Calculated properties

formula	symmetry	experimental value	method	result
SrGeO$_3$	I4$_1$/a	SrGeO3 (cubic perovskite, Pm-3m): smallest direct gap 3.5 eV	hybrid DFT (HSE06)	calculated E$_g$ (direct) 4.02 eV
Ca$_3$SiF$_{10}$	C2/m	-	DFT (r2SCAN)	calculated E$_g$ (direct) 6.13 eV
Rh$_3$RuO$_6$	R3	-	DFT (r2SCAN)	calculated E$_g$ (direct) 0.70 eV; calculated band-gap energy (incl. SOC) 0.62 eV
YKGeS₃	Pnma, No. 62	-	r2SCAN+rVV10	calculated E$_g$ (direct) 2.11 eV
Ba$_2$SrCa$_2$Si$_2$N$_6$	C2/c	-	hybrid DFT (HSE06)	calculated E$_g$ (direct) 2.89 eV; calculated band-gap energy (incl. SOC) 2.66 eV
CuInSi2As4	I-4	-	hybrid DFT (HSE06)	calculated E$_g$ (direct) 1.44 eV; calculated band-gap energy (incl. SOC) 1.31 eV
NaLaMgTeO6	Pc	-	hybrid DFT (HSE06)	calculated E$_g$ (direct) 4.96 eV; calculated band-gap energy (incl. SOC) 4.88 eV
Cd$_5$Zn(SH)S$_5$Cl	Pmn2$_1$	-	hybrid DFT (HSE06)	calculated E$_g$ (direct) 2.47 eV; calculated band-gap energy (incl. SOC) 2.46 eV
P$_4$O$_6$	P2$_1$/m	-	hybrid DFT (HSE06)	calculated E$_g$ (direct) 4.89 eV
α-quartz BeF$_2$	-	-	hybrid DFT (HSE06)	calculated E$_g$ (direct) 11.17 eV
Na$_2$Sb$_2$HTe$_2$O$_{12}$F	Imm2	-	HSEsol	calculated E$_g$ (direct) 3.39 eV; calculated band-gap energy (incl. SOC) 3.16 eV; crystallographic density D$_x$ 4.89 g/cm^3; decomposition energy (negative if stable) 14 meV atom⁻¹
BaSrSF2	P3m1	-	hybrid DFT (HSE06)	calculated E$_g$ (direct) 3.97 eV
Mg$_5$Zn$_2$O$_7$	C2/m	-	hybrid DFT (HSE06)	calculated E$_g$ (direct) 5.50 eV; crystallographic density D$_x$ 4.59 g/cm^3; decomposition energy (negative if stable) 36 meV atom⁻¹
Zn4Se3Cl2	Pmn21	-	hybrid DFT (HSE06)	calculated E$_g$ (direct) 2.76 eV
PbUO4	Pbcm	-	HSE06+D3	calculated E$_g$ (direct) 3.17 eV; calculated band-gap energy (incl. SOC) 2.81 eV; crystallographic density D$_x$ 9.52 g/cm^3; decomposition energy (negative if stable) -64 meV atom⁻¹
Ga$_3$PSe$_2$	R3m	-	hybrid DFT (HSE06)	calculated E$_g$ (direct) 1.44 eV; calculated band-gap energy (incl. SOC) 1.42 eV
CaLuHfO$_3$N	Pnma	-	PBE0	calculated E$_g$ (direct) 4.75 eV; calculated band-gap energy (incl. SOC) 4.75 eV; crystallographic density D$_x$ 8.30 g/cm^3; decomposition energy (negative if stable) 76 meV atom⁻¹
wolframite-type ScTaO$_4$	-	-	hybrid DFT (HSE06)	calculated E$_g$ (direct) 5.83 eV; calculated band-gap energy (incl. SOC) 5.82 eV
Sr2BiInO6	P21/c	-	hybrid DFT (HSE06)	calculated E$_g$ (direct) 2.25 eV; calculated band-gap energy (incl. SOC) 2.25 eV
KB5C	P4/nmm	-	hybrid DFT (HSE06)	calculated E$_g$ (direct) 1.71 eV
Ba2Sr2SnTe5	C2	-	hybrid DFT (HSE06)	calculated E$_g$ (direct) 2.46 eV; calculated band-gap energy (incl. SOC) 2.20 eV; crystallographic density D$_x$ 5.08 g/cm^3; decomposition energy (negative if stable) 33 meV atom⁻¹
In2Se5	C2/m	-	hybrid DFT (HSE06)	calculated E$_g$ (direct) 1.77 eV
Ga5O7(OH)	P63mc	-	hybrid DFT (HSE06)	calculated E$_g$ (direct) 4.36 eV; calculated band-gap energy (incl. SOC) 4.36 eV
BaAgCuGeS4	I-4	-	hybrid DFT (HSE06)	calculated E$_g$ (direct) 2.20 eV; calculated band-gap energy (incl. SOC) 1.95 eV
Zn$_3$BeS$_4$	I-42m	-	HSEsol	calculated E$_g$ (direct) 3.95 eV; crystallographic density D$_x$ 3.88 g/cm^3; decomposition energy (negative if stable) 13 meV atom⁻¹
LiVW3S8	P63/mmc	-	DFT (r2SCAN)	calculated E$_g$ (direct) 1.43 eV
orthorhombic LaScO$_3$	-	band gap 6.0 eV (onset of optical conductivity)	hybrid DFT (HSE06)	calculated E$_g$ (direct) 5.85 eV
Ba$_4$O(O$_2$)$_3$	P4mm	-	hybrid DFT (HSE06)	calculated E$_g$ (direct) 3.68 eV; crystallographic density D$_x$ 5.59 g/cm^3; decomposition energy (negative if stable) -1 meV atom⁻¹
Zn$_4$Ga$_7$O$_4$N$_7$HF	Pmn2$_1$	-	HSE06+D3	calculated E$_g$ (direct) 2.46 eV; calculated band-gap energy (incl. SOC) 2.46 eV; crystallographic density D$_x$ 5.79 g/cm^3; decomposition energy (negative if stable) 21 meV atom⁻¹
CaZnO$_2$	Pnma	-	r2SCANh	calculated E$_g$ (direct) 3.60 eV; crystallographic density D$_x$ 4.83 g/cm^3; decomposition energy (negative if stable) 37 meV atom⁻¹
ordered Mg$_{0.8}$Cd$_{0.2}$S	I-4	-	hybrid DFT (HSE06)	calculated E$_g$ (direct) 4.01 eV
Cd$_2$SiO$_4$	R-3	-	hybrid DFT (HSE06)	calculated E$_g$ (direct) 3.35 eV; calculated band-gap energy (incl. SOC) 3.34 eV